First-principles data

CO2-III (Cmce), +0.75% biaxial strain in the (010) plane; r2SCAN+D3(BJ); volume 14.1 Å³/atom [measured: unstrained CO2 (Pa-3): volume = 14.82 Å³/atom (150 K, diffraction)]
barium bismuth sulfide (Ba6Bi3S2) (I4/mmm); r2SCAN+rVV10; volume 43.7 Å³/atom
intermetallic Ba4Al (I4/m); DFT (PBEsol); volume 47.4 Å³/atom
intermetallic ZrMn6GaSn5 (P-6m2); DFT-LDA; volume 15.8 Å³/atom
Hf2Pt2Co2ZnGa (P-4m2), at 3 GPa; r2SCAN meta-GGA (remark: doubtful); volume 14.9 Å³/atom
C18H12CuS12 (P-1); r2SCAN+D3(BJ); volume 12.5 Å³/atom [measured: volume = 12.90 Å³/atom (293 K, diffraction)]
intermetallic Pt7Ni (Fm-3m), -2% uniaxial strain along [111]; EAM (force field); volume 14.4 Å³/atom
B3AlSb4 (Amm2); PET-OMat-S (machine-learned potential); volume 21.3 Å³/atom